Computed values

Within PET-MAD-S 1.6 (machine-learned potential), ScMg [Pm-3m] (on the lattice of ScAg) is found to have an arithmetic mean of the Voigt and Reuss shear moduli of 41.14 GPa, an E_VRH of 105.5 GPa, a second-order elastic constant C11 of 101.9 GPa, a second-order elastic constant C12 of 69.65 GPa, a second-order elastic constant C44 of 75.53 GPa and a Poisson's ratio (Voigt–Reuss–Hill average) of 0.281.

Within PBEsol, antifluorite dimagnesium stannide (remark: doubtful: differences from other cells or methods may come from unequal k-meshes, smearings or other settings) is found to have a longitudinal sound speed in the polycrystalline material of 4.785 km/s, a transverse wave speed c_T in a polycrystalline solid of 2.830 km/s and a Θ_D (elastic) of 316.9 K. As measured, it has a Debye temperature of 340 K (from elastic constants, from measured elastic constants).

CsCl-type PdIn was studied in PBE (remark: without LO-TO splitting), where its highest Γ-point phonon frequency equals 132 cm-1.

Within PET-OMAD-S (machine-learned potential), LaRu2Si2 [I4/mmm] is found to have a bulk elastic modulus of 127 GPa.

Within PBEsol, rhombohedral RbO3I [R3m, no. 160] (remark: doubtful: two programs disagree under PBEsol) is found to have a calculated min. direct gap of 2.417 eV. In experiments on it, the band gap is 4.0 eV (powder).

cubic KSF [Fm-3m, no. 225] (under 12 GPa pressure) was studied in LDA, where its calculated band gap equals 9.05 eV. When K2SiF6 (Fm-3m) at ambient pressure is measured, the optical gap is 9.6 eV (powder, 7.3 K, exciton peak in synchrotron VUV luminescence excitation spectrum).

rock-salt barium monosulfide [Fm-3m, no. 225] (ε_biax = -2.4% in the (110) plane, all other strains zero) was studied in HSE06, where its calculated band gap equals 2.96 eV. In experiments on unstrained BaS (NaCl type, Fm-3m), the band gap is 3.81 eV (single crystal, 2 K, indirect, X conduction band to Γ valence band).

copper (under 3 GPa pressure) was studied in r2SCAN, where its electron-phonon resistivity at 300 K equals 1.6 μΩ-cm. As measured, Cu (fcc, Fm-3m) at ambient pressure has a resistivity of 1.72 μΩ cm (293 K).

Within r2SCAN, trigonal LaAl2Ge2 [P-3m1, no. 164] is found to have an atomic volume of 22.5 A^3/atom. In the lab, it shows a volume of 22.43 Å³/atom (diffraction).

zinc-blende beryllium monosulfide (+3% [111] uniaxial strain) was studied in PBE (remark: without LO-TO splitting), where its highest Γ-point phonon frequency equals 554 cm-1.

A-lanthanum sesquioxide (-2.4% [0001] uniaxial strain) was studied in PET-MAD-S 1.6 (machine-learned potential), where its atomic volume equals 16.1 A^3/atom. In experiments on unstrained La2O3 (Ia-3), the volume is 18.62 Å³/atom (diffraction).

cubic boron monoarsenide was studied in HSE06@PBE, where its calculated band gap equals 1.84 eV. As measured, it has a band gap of 1.82 eV (cubic (zinc blende), single crystal, 300 K, UV-visible absorption).